DFT results

We ran r2SCAN+U on perovskite manganese metastannate [Pnma] and found that its computed Kane energy EP of the lowest direct interband transition is 0.00 eV, its computed offset of the absorption edge above Eg is 0.80 eV, its birefringence Δn at 589 nm is 0.023 and its refractive index at 589 nm is 2.19.
We ran HSE06+D3 on trigonal Ge2Sb2TeSe4 [P-3m1] and found that its energy above the lowest-energy combination of other phases is 41 meV atom⁻¹.
We ran HSE06 on Ge3AsP3 [Pnma] and found that its computed electronic band gap is 1.4 eV.
We ran r²SCAN on LiAuZn2 [Fm-3m] and found that its rms group velocity of electrons at the Fermi energy is 13.63 10⁵ m/s, its plasma frequency along the a axis is 8.98 eV, its plasma frequency ωp along b is 8.98 eV and its plasma frequency along the c axis is 8.98 eV.
We ran r²SCAN on Cu3BS4 [P-43m] and found that its lowest plasma energy Ep over electric-field directions is 3.13 eV, its ratio of the second-largest to the largest principal plasma energy is 1, its flat-surface absorptance averaged over the solar spectrum is 57 %, its visible light transmittance of a film 200 nm thick is 7 %, its localised surface plasmon Q factor (−ε1/ε2) for 555 nm light is 0.00 and its reflectivity at 555 nm is 16 %.
We ran phonons at Γ and the response to a field (r2SCAN) on monoclinic AgCuSiTe3 [Cc] (temperature: 600, bands: hse06, carriers: electrons, doping: 19) and found that its zero-frequency dielectric constant ε(0) given to AMSET is 14.6 and its effective polar optical phonon energy ħω_po is 21 meV.
When WN2 [Fd-3m] is calculated with r2SCAN with the gap of HSE06, with independent particles, the imaginary refractive index k of the film at 532 nm is 1.06 and the film n at 532 nm is 3.73.
We ran r²SCAN on InHf6N4 [R-3m] (no spin) and found that its volume is 14 Å^3/atom.
We ran r²SCAN on cubic Si7C8P [F-43m] and found that its shear modulus μ is 177 GPa and its Young's modulus of elasticity is 422 GPa.
When tetragonal Ba3SrO4 [I4/mmm] (wavelength: 248, thickness: 2000, diameter: 80, bias: 5, gap: HSE06, bands: semilocal) is calculated with HSE06, with r2SCAN's spin-orbit correction, the computed bandgap of the photodiode absorber is 3.41 eV.
We ran Boltzmann equation in r2SCAN on orthorhombic aluminium antimonate [Cmmm] (temperature: 300) and found that its average κL at room temperature (BTE, r2SCAN) is 43.89 W/mK, its lowest directional κL at room temperature (r2SCAN) is 27.7 W/mK, its highest-to-lowest directional ratio of lattice thermal conductivity κl at room temperature obtained by solving the BTE with r2SCAN force constants is 2.11, its average frequency-normalised phonon linewidth at room temperature (Boltzmann transport, r2SCAN) is 0.76 % and its relative coherence contribution to the lattice thermal conductivity at room temperature (BTE, r2SCAN) is 0.62 %.
Experimentally, Lu2CdS4 (Fd-3m) has a band gap of 2.5 eV (powder, 300 K, optical). When spinel Lu2CdS4 is calculated with r2SCAN+rVV10, the computed electronic band gap is 1.5 eV.
When cubic YRh2In [Fm-3m] is calculated with r2SCAN, with independent particles, the imaginary refractive index k of the film at 365 nm is 2.57 and the film n at 365 nm is 2.41.
When K2SrHgSbAs [Pmc21] is calculated with r²SCAN, the magnetic moment per atom is 0.0 μ_B/atom.
When tetragonal MgInAlGeAs4 [I-4] is calculated with r²SCAN, the bulk modulus K is 63 GPa.
We ran r2SCAN+rVV10 on hexagonal Ba3CaTe2S3(12-30) surface [P63/m] and found that its surface energy per unit area is 0.5 J/m2.